## hexagonal SiO2 (space group P6222), -3% biaxial strain in the (10-10) plane
GLLB-SC results
theoretical min. direct gap: 9.942 eV
measured: unstrained SiO2 (P42/mnm): optical gap = 8.75 eV (single crystal, 290 K, optical absorption threshold)

## trigonal ordered InSe0.75S0.25 (space group P-3m1), P-3m1 order with 17% unlike pairs
PBE+D3 results
remark: doubtful: it includes the strain energy of another functional's geometry
formation enthalpy: -0.55 eV per atom

## orthorhombic Al2SiO5 (space group Pnnm), +1.5% uniaxial strain along [001]
rigid-ion Morse (force field) results
V/N: 10.6 Å^3/atom
measured: unstrained Al2SiO5 (Pnnm): volume = 10.71 Å³/atom (295 K, diffraction)

## MoSe2, two-dimensional (2D) nanosheet, +1.5% biaxial strain in its plane
GFN1-xTB (tight binding) results
total energy per atom referenced to zero strain: 4.275 meV per atom
average in-plane stress σ2D (+ tensile, − compressive): 1.356 N/m

## orthorhombic Ti2WHfO8 (space group Imm2)
PBEsol results
maximum atom-resolved spin moment: 0.370 μB

## monoclinic Nb2ZrHfN4 (space group P2/m)
SevenNet-0 (machine-learned potential) results
remark: without LO-TO splitting
top zone-centre optical mode: 453 cm-1

## Cu3Au-type MnNi3
LDA results
electronic density of states near the Fermi level (within about 0.2 eV): 1.334 states/eV per atom
spin polarization around the Fermi energy: 22.79 %
maximum atom-resolved spin moment: 2.795 μB
measured: ordered moment = 3.18 μB (for Mn, ordered alloy, average Mn moment)

## cubic K2TeBr6 (space group Fm-3m)
PBEsol results
hole effective mass mh* harmonically averaged over directions: 1.539 mₑ

## cubic ZnMoCs2F6 (space group Fm-3m)
MACE-MPA-0 (machine-learned potential) results
V/N: 24.6 Å^3/atom

## cubic ZrSnPb2O6 (space group Fm-3m)
PBE results
theoretical min. direct gap: 2.482 eV

## hexagonal V3Na2S6Te (space group P-62m)
PBEsol results
formation enthalpy: -1.04 eV per atom

## Hf2Zr2SnS10 (space group P-3m1)
PBE0@PBE results
theoretical min. direct gap: 3.277 eV

## trigonal Sn3STe2 (space group P-3m1), P-3m1 order with 17% unlike pairs
PBE results
V/N: 30.0 Å^3/atom

## Cs3LiGe4 (space group Pnma)
mBJ results
me*: 0.66 mₑ

## orthorhombic ZrPbSc2O6 (space group Pmn21)
MACE-MPA-0 (machine-learned potential) results
lowest q = 0 optical phonon frequency ν_opt (minus sign if imaginary): 67.55 cm-1

## monoclinic SnCdO2 (space group P21/m)
HSE06@PBE results
theoretical min. direct gap: 1.758 eV